Calculated properties

Formula & Symmetry & System & Theory & Formation enthalpy [eV/atom] & expt. \\
\hline
ZnSi4P4Br2 & P-3m1 & - & r2SCAN+rVV10 & -0.37 & - \\
KLaTc2O6 & R32 & - & r2SCAN & -2.29 & - \\
Lu3SiC & Pm-3m & - & r2SCAN & -0.60 & - \\
PbPtLi3 & R3m & - & r2SCAN & -0.47 & - \\
BeNi3 & Pm-3m & - & r2SCAN & -0.15 & - \\
Pb2TlF5 & Cmcm & - & r2SCAN & -2.35 & - \\
W2LaSi2C & P4/mmm & - & r2SCAN & -0.42 & - \\
FeCuRbF7 & C2 & - & r2SCAN+U & -2.38 & - \\
Ni2Te & P4/nmm & - & PBE & -0.06 & - \\
Y4Rh4Si7 & Cmcm & - & r2SCAN & -1.03 & - \\
LuRhSn & P-62m & - & r2SCAN & -0.92 & - \\
Sn2Ba & P-3m1 & - & LDA & -0.66 & - \\
Ruddlesden-Popper strontium orthotitanate & I4/mmm & - & r2SCAN & -3.36 & formation enthalpy -2287.4 kJ/mol (298 K) \\
RuSrSbO6 & P-31m & - & r2SCAN & -1.87 & - \\
TlCoCl3 (thallium cobalt trichloride) & Pnma & - & r2SCAN+U+rVV10 & -1.09 & - \\
VOBr (vanadium(III) oxybromide) & R-3m & - & r2SCAN+rVV10 & -1.97 & - \\
Lu2LiCl6 & C2/m & - & r2SCAN & -2.28 & - \\
CoCsO2 & P21 & - & r2SCAN+U & -1.38 & - \\
AuTe2I & Pmma & - & r2SCAN+rVV10 & -0.12 & - \\
MnNa2S3 & C2/m & - & r2SCAN & -1.09 & - \\
HgSi2F6 & P21/c & - & r2SCAN+D4 & -2.73 & - \\
spinel magnesium scandium sulfide & - & without spin polarization & PBE & -1.81 & - \\
Au2CaF8 & I4/m & - & r2SCAN & -2.01 & - \\
TiFeS2I2 & Imm2 & - & r2SCAN+rVV10 & -0.87 & - \\
Li4Mo3O8 & R3m & - & r2SCAN & -2.21 & - \\
VTiF6 & R-3 & - & r2SCAN+U & -3.45 & - \\
MnRb2Cl5 & P4/mmm & - & r2SCAN+U & -1.81 & - \\
TaTl2LiS4 & I-4 & - & PBE & -0.83 & - \\
HfTe2O6 & P21/c & - & PBE & -1.81 & - \\
ZrVSe2 & P-3m1 & - & r2SCAN & -1.19 & - \\
NaMgF3 (sodium magnesium fluoride) & R3c & - & PBE0 & -3.37 & NaMgF3 (Pnma): formation enthalpy -1702 kJ/mol (powder, 298 K, precipitation calorimetry) \\
AuK2Rb2Sb & P-6m2 & - & r2SCAN+rVV10 & -0.41 & - \\